Computed values

BaSrPdO3 (Imm2) (at 3 GPa) was studied in PET-OMat-S (machine-learned potential), where its volume equals 16.3 Å³/atom.

Within revTPSS, SnS2 (Fd-3m) (+2% uniaxial strain along [110]) is found to have a volume of 23.7 Å³/atom.

ordered Si₀.₅Ge₀.₂₅Sn₀.₂₅ (No. 25) was studied in PET-MAD-S 1.6 (machine-learned potential), where its volume equals 24.1 Å³/atom.

Co (No. 225) (spin-restricted) was studied in RPBE, where its volume equals 10.6 Å³/atom. In experiments on Co (Fm-3m), the volume is 11.13 Å³/atom (291 K, diffraction).

Within SevenNet-l3i5 (machine-learned potential), MgO₅Zr₂ (No. 63) is found to have a volume of 14.0 Å³/atom.

Within MACE-MPA-0 (machine-learned potential), ordered In₀.₇₅Ga₀.₂₅Sb₀.₅As₀.₅ (No. 156) is found to have a volume of 31.5 Å³/atom.

Within r²SCAN, N₆TaW₅ (No. 156) is found to have a volume of 12.0 Å³/atom.

N₈Pb₃Si₃ (No. 146) was studied in GGA-PBEsol, where its volume equals 12.8 Å³/atom.

Bi₂Pb₂Se₅ (No. 164) was studied in r2SCAN+rVV10, where its volume equals 29.1 Å³/atom.

Within WC, ordered Mg₀.₃₇₅Zn₀.₆₂₅O (No. 6) is found to have a volume of 12.4 Å³/atom.

Within GGA-PBEsol, ordered GaP₀.₅As₀.₅ (No. 31) (+2% biaxial strain parallel to (001)) is found to have a volume of 21.8 Å³/atom.

Within PET-OMat-S (machine-learned potential), GeSi3O8 (Cmmm) is found to have a volume of 8.5 Å³/atom.

BiScO3 (R-3c) was studied in MACE-MPA-0 (machine-learned potential), where its volume equals 13.5 Å³/atom. Experiment gives BiScO3 (C2) a volume of 13.73 Å³/atom (diffraction).

Within PET-OMat-S (machine-learned potential), Ag₃Cu₂In (No. 187) (+3% biaxial strain parallel to (0001)) is found to have a volume of 17.4 Å³/atom.

Within r²SCAN, O₂Si (No. 20) (under uniaxial strain of +2% in the [001] direction) is found to have a volume of 15.3 Å³/atom. Experimentally, unstrained O2Si (C2221) has a volume of 15.08 Å³/atom (diffraction).

SSeTa (No. 156) was studied in PBE+D3(BJ), where its volume equals 19.8 Å³/atom.

AuCl₃Cu₂ (No. 156) was studied in PET-OMAD-S (machine-learned potential), where its volume equals 19.7 Å³/atom.

MgO₂Sn (No. 11) (under uniaxial strain of -1% in the [010] direction) was studied in MACE-MPA-0 (machine-learned potential), where its volume equals 16.5 Å³/atom.

Ge₂Pd₃PtSi₂ (No. 6) was studied in SevenNet-l3i5 (machine-learned potential), where its volume equals 16.0 Å³/atom.

CuAu-ordered In₀.₅Ga₀.₅P (No. 115) was studied in MACE-MPA-0 (machine-learned potential), where its volume equals 23.8 Å³/atom.

O₄TiW (No. 65) (under uniaxial strain of +2.4% in the [010] direction) was studied in GGA-PBEsol, where its volume equals 10.9 Å³/atom.

Within r²SCAN, ordered Sc₀.₈Al₀.₂N (No. 139) (pressurized to 5 GPa) is found to have a volume of 10.6 Å³/atom.

Within PET-OMAD-S (machine-learned potential), sulvanite-type Cu₃TaTe₄ is found to have a volume of 25.2 Å³/atom.

Within GGA-PBE, α-GaPO4 (P3121) is found to have a volume of 13.4 Å³/atom. When it is measured, the volume is 12.74 Å³/atom (293 K, diffraction).